DFT (r2SCAN) run on In3GaAlPAs4 [Cm, monoclinic] finished: CBM effective mass = 0.06 mₑ
DFT-PBEsol run on GeSn4SiN8 [Pm, monoclinic] (remark: doubtful) finished: directional harmonic mean hole mass ⟨1/mh*⟩⁻¹ = 6.307 mₑ
DFT-PBEsol run on (100)-oriented In2Al2S5O surface [C2, monoclinic], thickness t = 9.1 Å finished: surface energy = 0.51 J m⁻²
rigid-ion Morse (force field) run on (010)-oriented GeSiO4 surface [Cmmm, orthorhombic], thickness t = 6.1 Å finished: surface energy = 1.68 J m⁻²
DFT-PBEsol run on ScGaAl2As4 [I4/mmm, tetragonal], O replacing As (O_As) (next to 2 Al, 2 Ga and 2 Sc), sublattice concentration 1/16 finished: a-axis length = 5.315 Å, c = 10.64 Å, doped-site bond distance d_avg, averaged over the 6 nearest neighbours = 2.416 Å, relative change in volume per atom = -1.254 %
DFT-PBE run on NbTiSiGe [Pmmm, orthorhombic], Ta replacing Nb (Ta_Nb) (site 1 of 2), Ta doping level: 25% finished: DOS within ~0.4 eV of EF = 0.510 states/eV per atom
HSE06@PBE run on Hf2ZrS6, freestanding sheet finished: calculated energy band gap = 2.08 eV
DFT-PBE run on Ge3BrI5 [P3m1, trigonal], In replacing Ge (In_Ge) (site 2 of 3), In doping level: 16.7% (remark: doubtful) finished: net spin magnetization integrated over the cell = 0.278 μ_B, maximum atom-resolved spin moment = 0.082 μ_B
PET-OMat-S (machine-learned potential) run on CaCuP [P6_3/mmc, hexagonal] finished: volume per atom = 18.5 A^3/atom
SCAN run on AlN [I4/mmm], under -2% of biaxial strain in the (001) plane finished: calculated maximum gap around the Fermi energy = 5.137 eV, calculated occupied-unoccupied gap = 5.137 eV [measured: AlN (phase not stated): band gap = 6.0 eV (gate dielectric)]
HSE06@PBE run on zinc-blende carborundum, neutral C on the Si site (C_Si), simulation box of 54 atoms finished: calculated maximum gap around the Fermi energy = 2.248 eV, calculated occupied-unoccupied gap = 2.248 eV [measured: undoped SiC (β (cubic, diamond-type), F-43m): band gap = 2.2 eV]
r2SCAN+D3(BJ) run on AgNO2 [Imm2] finished: a-axis length = 3.202 Å, lattice parameter b = 6.358 Å, c = 5.120 Å [measured: a = 3.528, b = 6.172, c = 5.181 Å (diffraction, on the paper's own axes)]
DFT (r2SCAN) run on (10-10)-oriented wurtzite magnesium telluride surface [P6_3mc, hexagonal], thickness t = 12.0 Å finished: electron affinity χ = 3.10 eV
MACE-MPA-0 (machine-learned potential) run on BaSrTiZrO6 [Pmmm, orthorhombic] finished: B0 = 157 GPa
PET-OMat-S (machine-learned potential) run on MgCdTeSe [I2_12_12_1, orthorhombic] finished: isotropic shear modulus μ (Hill approximation) = 14.16 GPa, Hill Young's modulus EH = 37.87 GPa, frequency of the highest optical mode at Γ in the computed cell = 258.0 1/cm, mixing enthalpy with respect to I-42d MgCdTe2 and I-42d MgCdSe2 = 14.11 meV per atom, ν_VRH = 0.337, isotropic aggregate VP = 3.582 km s⁻¹
DFT-PBEsol run on rock-salt titanium(III) nitride finished: DOS within ~0.2 eV of EF = 0.420 states/eV per atom, mean Fermi speed = 7.113 10⁵ m/s
DFT (r2SCAN) run on (100)-oriented Ti2SiGe surface [Pmn2_1, orthorhombic], thickness t = 3.7 Å finished: calculated energy band gap = 0.00 eV
DFT-PBE run on MoAu5 [P-3m1, trigonal] finished: ρ0λ along c = 7.697 10⁻¹⁶ Ω m²
DFT (r2SCAN) run on PdNiZn2 [Pmmm, orthorhombic] finished: DOS within ~0.2 eV of EF = 0.263 states/eV per atom, mean Fermi speed = 8.406 10⁵ m/s
DFT-PBEsol run on (111)-oriented L12 Pt3Al surface, thickness t = 6.7 Å finished: mean distance to the closest neighbouring atom = 2.700 Å, slab thickness d between the centres of the outermost atoms = 4.422 Å, shortest interatomic distance d_min = 2.694 Å
TPSS run on GeSSe [P3m1, trigonal], freestanding sheet, 4L (remark: doubtful) finished: valence band maximum below the vacuum level = 6.00 eV
DFT-PBE run on La3Y [P6_3/mmc, hexagonal], Sr replacing Y (Sr_Y), sublattice concentration 1/6 finished: DOS within ~0.4 eV of EF = 1.769 states/eV per atom
DFT (LDA) run on (100)-oriented FeB-type zirconium monosilicide surface, thickness t = 6.9 Å finished: calculated energy band gap = 0.00 eV [measured: bulk ZrSi (B27, Pnma): band gap = 0 eV (metallic, no gap)]
DFT-PBE run on WMo3N4 [P-3m1, trigonal] finished: DOS within ~0.4 eV of EF = 0.386 states/eV per atom
hybrid DFT (HSE06) run on (100)-oriented InGaAlSb3 surface [Imm2, orthorhombic], thickness t = 11.1 Å finished: calculated energy band gap = 1.07 eV
DFT-PBEsol run on NaLiO4 [P2/m, monoclinic] finished: shortest interatomic distance d_min = 1.342 Å
DFT-PBE run on Cd2ZnTe3 [I-4m2] finished: a-axis length = 4.571 Å, c = 19.48 Å, ρ = 5.491 g/cc, mean distance to the closest neighbouring atom = 2.780 Å, shortest interatomic distance d_min = 2.711 Å
HSE06@PBE run on NbS2Cl2 [C2/m, monoclinic], freestanding sheet, 1 layer thick finished: calculated energy band gap = 2.52 eV [measured: bulk NbS2Cl2 (C2/m): band gap = 1.89 eV (single crystal, 298 K, indirect, optical absorption)]
DFT-PBEsol run on As2S3 (arsenious sulfide) [P2_1/c, monoclinic], freestanding sheet, 1 layer thick finished: electron affinity χ = 3.90 eV
RPBE run on Li3PO4 [P-43n], Hg substituting for Li, 1 in 12 finished: net spin magnetization integrated over the cell = 0.990 μ_B, maximum atom-resolved spin moment = 0.240 μ_B
DFT (r2SCAN) run on laffittite (AgHgAsS3), neutral Ag-site vacancy (V_Ag), simulation box of 36 atoms finished: net spin magnetization integrated over the cell = 1 μ_B, maximum atom-resolved spin moment = 0.195 μ_B
DFT-PBE run on C15 ScAl2 [Fd-3m], neutral Al-on-Sc antisite, 24-atom cell finished: DOS within ~0.4 eV of EF = 0.513 states/eV per atom